DFT results

Janus SnSSe (P3m1, trigonal) by PET-OMat-S+D3(BJ) (machine-learned potential) → average volume per atom 24.2 A^3/atom
tetragonal Hf2SrBaO6 (I-42m, tetragonal) by MACE-MPA-0 (machine-learned potential) → average volume per atom 14.4 A^3/atom
α-Sr2CrO4 (I4/mmm) by PBE → average volume per atom 13.2 A^3/atom [experiment: Sr2CrO4 (Pna21): volume = 14.80 Å³/atom (diffraction)]
orthorhombic Ga3AlAs2P2 (Cmm2, orthorhombic) by PBE → average volume per atom 22.5 A^3/atom
HfSnO4 (Cmmm) by PW91 → average volume per atom 12.9 A^3/atom
α-SnO by rev-vdW-DF2 → average volume per atom 17.9 A^3/atom [experiment: volume = 17.48 Å³/atom (diffraction)]
BaSrCd2 (Fm-3m) by PET-OMAD-S (machine-learned potential) → average volume per atom 33.6 A^3/atom
tetragonal La3Te2S (I4/mmm, tetragonal) by r2SCAN → average volume per atom 31.5 A^3/atom
tetragonal CdMgSi2As4 (I-4, tetragonal) by PBE+D3 → average volume per atom 23.7 A^3/atom
dhcp Al by PBE → average volume per atom 16.6 A^3/atom [experiment: Al (Fm-3m): volume = 16.60 Å³/atom (diffraction)]
ilmenite-type NbNaO3 by PET-OMat-S (machine-learned potential) → average volume per atom 13.5 A^3/atom [experiment: volume = 12.83 Å³/atom (diffraction)]
orthorhombic WMoSi4 (Cmmm, orthorhombic) by PET-OMat-S (machine-learned potential) → average volume per atom 13.6 A^3/atom
orthorhombic TiHfPbSrO6 (Pmmm, orthorhombic) by PBEsol → average volume per atom 12.9 A^3/atom
monoclinic Ni4PtIrCo2Si8 (Pm, monoclinic) by PBE → average volume per atom 12.8 A^3/atom
tetragonal Ga3In2PAs4 (I-4m2, tetragonal) by PBEsol → average volume per atom 24.3 A^3/atom
rhombohedral In3TiO6 (R3, rhombohedral) by PBEsol → average volume per atom 12.3 A^3/atom